{"formula": "ZnSe", "case": "uniaxial strain ε = -1.5% along [111]", "xc": "PBEsol+U", "theoretical lowest direct bandgap [eV]": 1.304, "measured": "unstrained ZnSe (zincblende, F-43m): band gap 2.7 eV (298 K)"}
{"formula": "monoclinic Mo2HfO8", "sg": "C2/c, monoclinic", "case": "uniaxial strain ε = -3% along [100]", "xc": "DFT-PBEsol", "theoretical lowest direct bandgap [eV]": 2.989}
{"formula": "3R-MoTe2", "case": "+1.5% (0001) biaxial strain", "xc": "B3LYP", "theoretical lowest direct bandgap [eV]": 1.813, "measured": "MoTe2 (P63/mmc): smallest direct gap 1.06 eV (roughly, as the A exciton's energy, at an unstated temperature, by spectroscopic ellipsometry, on exfoliated multilayer flakes)"}
{"formula": "Tl2SiCl6", "sg": "Fm-3m", "xc": "MS2", "theoretical lowest direct bandgap [eV]": 3.727}
{"formula": "MoBa3O6", "sg": "C2/m, monoclinic", "case": "+2% biaxial strain in (010), no Poisson relaxation", "xc": "DFT-r2SCAN", "theoretical lowest direct bandgap [eV]": 2.669}
{"formula": "ordered AlAs0.5Sb0.5", "sg": "R3m, rhombohedral", "case": "uniaxial strain ε = -1% along [11-20]", "xc": "CAM-B3LYP", "theoretical lowest direct bandgap [eV]": 3.778}
{"formula": "YAg2KCl6", "sg": "R-3, rhombohedral", "xc": "r2SCANh+SOC", "theoretical lowest direct bandgap [eV]": 4.603}
{"formula": "Ge3S5Se", "sg": "Cm, monoclinic", "case": "+1% (001) biaxial strain", "xc": "r2SCAN+rVV10", "theoretical lowest direct bandgap [eV]": 0.530}